Rb₅Cl₄I (P4/mmm), at the lattice parameters of Cs₅Cl₄I by HSE03 -> theoretical band gap 4.23 eV
beta-BiI, +4.5% isotropic strain within the (001) plane by r2SCAN+rVV10 -> theoretical band gap 0.53 eV [measured: BiI (C2/m): band gap = 0.14 eV (ARPES on cleaved)]
SnMoO₅ (P2₁/m), +1.6% isotropic strain within the (001) plane by rev-vdW-DF2 (remark: doubtful) -> hole mass (harmonic mean over directions) 3.066 m_e
TiSnTe₄ (P3m1) by rev-vdW-DF2 -> volume 29.8 Å³ per atom